Calculated properties

revTPSS gives the (11-20) facet of ordered AlP0.5As0.5 (space group R3m) (13.8 Å film) a calculated bandgap of 0.90 eV.

DFT-PBE predicts that zinc-site aluminum in calcium zinc antimonide (CaZn2Sb2) (space group P-3m1) (1 in 12) (remark: doubtful) has a density of electronic states g(E) within roughly 0.4 eV on either side of the Fermi level of 0.137 states/eV per atom.

HSE06@PBE predicts that the (001) facet of trirutile magnesium ditantalate (18.4 Å film) has a calculated bandgap of 4.70 eV. In experiments on bulk MgTa2O6 (P42/mnm), the band gap is 4.28 eV (absorption edge in optical transmission).

r2SCAN+D4 predicts that the (100) facet of potassium silver telluride (KAgTe) (space group P4/nmm) (11.8 Å film) has an ionization potential of 3.69 eV.